Calculated properties

crystal	symmetry	functional	result	experiment
LuFeNiB2C	I-4m2	DFT-LDA	density 8.904 g/cm³; mean distance to the nearest neighbour 1.823 Å; mean distance from Ni to its 4 nearest neighbours 2.034 Å; mean distance from Fe to its 4 nearest neighbours 2.034 Å	-
WTa	Ama2	DFT (r2SCAN)	density 17.53 g/cm³; mean distance to the nearest neighbour 2.654 Å; lattice constant a 5.167 Å; lattice constant b 7.305 Å; lattice constant c 7.324 Å; mean distance from Ta to its 12 nearest neighbours 2.931 Å	-
Ga3As2PO12	C2	DFT (PBEsol)	density 3.958 g/cm³; mean distance to the nearest neighbour 1.681 Å; lattice constant a 8.554 Å; lattice constant b 5.024 Å; lattice constant c 11.36 Å; β of the conventional cell 90.05 °	-
lead selenite	P2_1/m	DFT (PBEsol)	density 7.104 g/cm³; mean distance to the nearest neighbour 1.877 Å; lattice constant a 4.487 Å; lattice constant b 5.539 Å; lattice constant c 6.561 Å; β of the conventional cell 106.6 °	density 7 g/cm³ (monoclinic, 298 K), a = 4.544, b = 5.514, c = 6.634 Å (single crystal, single-crystal X-ray diffraction, on the paper's own axes)
barium zirconate	Imma	DFT (PBE)	density 6.042 g/cm³; mean distance to the nearest neighbour 2.282 Å; lattice constant a 5.990 Å; lattice constant b 8.471 Å; lattice constant c 5.991 Å; mean distance from Ba to its 8 nearest neighbours 2.977 Å	BaZrO3 (cubic, Pm-3m): density 6.26 g/cm³ (theoretical density)
La3Pt3In2Ga	Amm2	DFT (r2SCAN)	density 10.31 g/cm³; mean distance to the nearest neighbour 2.889 Å; lattice constant a 4.138 Å; lattice constant b 13.33 Å; lattice constant c 7.597 Å; mean distance from In to its 12 nearest neighbours 3.224 Å	-
AlGa3Sb4	P-43m	DFT (PBE)	density 4.996 g/cm³; mean distance to the nearest neighbour 2.692 Å; lattice constant a 6.218 Å; mean distance from Al to its 4 nearest neighbours 2.694 Å; mean distance from Ga to its 4 nearest neighbours 2.692 Å	-
SiC3	Fmm2	DFT-LDA	density 3.230 g/cm³; mean distance to the nearest neighbour 1.641 Å; lattice constant a 2.749 Å; lattice constant b 6.716 Å; lattice constant c 7.141 Å; mean distance from Si to its 4 nearest neighbours 1.857 Å	-
hafnium titanate	I4_1md	DFT (PBE)	density 6.872 g/cm³; mean distance to the nearest neighbour 1.983 Å; lattice constant a 6.731 Å; lattice constant c 6.195 Å; mean distance from Ti to its 6 nearest neighbours 1.995 Å; mean distance from Hf to its 6 nearest neighbours 2.081 Å	HfTiO4 (Pbcn): density 7.21 g/cm³
HfSiN2O	Cm	DFT (PBE)	density 5.774 g/cm³; mean distance to the nearest neighbour 1.779 Å; lattice constant a 5.521 Å; lattice constant b 9.858 Å; lattice constant c 5.373 Å; β of the conventional cell 99.72 °	-
Na2TaNbO6	R3	DFT (PBEsol)	density 5.808 g/cm³; mean distance to the nearest neighbour 2.020 Å; lattice constant a 5.492 Å; lattice constant c 13.65 Å; mean distance from Na to its 6 nearest neighbours 2.505 Å	-
KNaPb7	P3m1	DFT (PBE)	density 7.777 g/cm³; mean distance to the nearest neighbour 3.414 Å; lattice constant a 6.855 Å; lattice constant c 7.937 Å; mean distance from K to its 18 nearest neighbours 4.207 Å; mean distance from Na to its 18 nearest neighbours 4.146 Å	-
In4Ga2As3Sb3	C2	DFT (PBEsol)	density 5.628 g/cm³; mean distance to the nearest neighbour 2.578 Å; lattice constant a 18.40 Å; lattice constant b 6.186 Å; lattice constant c 6.162 Å; β of the conventional cell 90.40 °	-
TaNbCN	Cm	DFT (PBE)	density 11.07 g/cm³; mean distance to the nearest neighbour 2.243 Å; lattice constant a 6.007 Å; lattice constant b 5.749 Å; lattice constant c 5.209 Å; β of the conventional cell 90.01 °	-
GeHf3Sn2N8	Pm	DFT (PBE)	density 7.156 g/cm³; mean distance to the nearest neighbour 2.007 Å; lattice constant a 8.255 Å; lattice constant b 3.449 Å; lattice constant c 8.813 Å; β of the conventional cell 117.7 °	-
SnSiO4	C222_1	DFT (PBEsol)	density 3.591 g/cm³; mean distance to the nearest neighbour 1.688 Å; lattice constant a 7.210 Å; lattice constant b 7.233 Å; lattice constant c 7.477 Å; mean distance from Sn to its 4 nearest neighbours 1.945 Å	-
SnGeSi2O8	P1	DFT (PBEsol)	density 3.057 g/cm³; mean distance to the nearest neighbour 1.691 Å; lattice constant a 5.168 Å; lattice constant b 5.199 Å; lattice constant c 8.701 Å; mean distance from Ge to its 4 nearest neighbours 1.752 Å	-
In3GaSb4	Pm	DFT (PBEsol)	density 5.665 g/cm³; mean distance to the nearest neighbour 2.737 Å; lattice constant a 7.452 Å; lattice constant b 4.519 Å; lattice constant c 7.844 Å; β of the conventional cell 90.01 °	-
tin	I4/mmm	DFT (r2SCAN)	density 5.262 g/cm³; mean distance to the nearest neighbour 2.835 Å; lattice constant a 8.027 Å; lattice constant c 4.651 Å; mean distance from Sn to its 4 nearest neighbours 2.851 Å	Sn (body-centred tetragonal, I41/amd): density 7.28 g/cm³
NaBaInGa2P4	P-42m	DFT (PBE)	density 3.607 g/cm³; mean distance to the nearest neighbour 2.622 Å; lattice constant a 6.125 Å; lattice constant c 6.607 Å; mean distance from In to its 4 nearest neighbours 2.844 Å; mean distance from Ga to its 4 nearest neighbours 2.579 Å	-
AlInGa2O6	Cm	DFT (PBEsol)	density 5.699 g/cm³; mean distance to the nearest neighbour 1.891 Å; lattice constant a 12.32 Å; lattice constant b 3.075 Å; lattice constant c 5.989 Å; β of the conventional cell 104.3 °	-
Ag3PdZn4	R-3m	DFT (PBEsol)	density 9.582 g/cm³; mean distance to the nearest neighbour 2.706 Å; lattice constant a 5.665 Å; lattice constant c 12.94 Å; mean distance from Ag to its 12 nearest neighbours 2.769 Å; mean distance from Pd to its 12 nearest neighbours 2.769 Å	-
CsRbPtCl6	F-43m	DFT (r2SCAN)	density 3.950 g/cm³; mean distance to the nearest neighbour 2.619 Å; mean distance from Cs to its 12 nearest neighbours 3.603 Å; mean distance from Rb to its 12 nearest neighbours 3.603 Å	-
CdHgIn2Al2O8	Pm	DFT (PBE)	density 6.701 g/cm³; mean distance to the nearest neighbour 2.018 Å; lattice constant a 5.808 Å; lattice constant b 3.355 Å; lattice constant c 9.418 Å; β of the conventional cell 101.9 °	-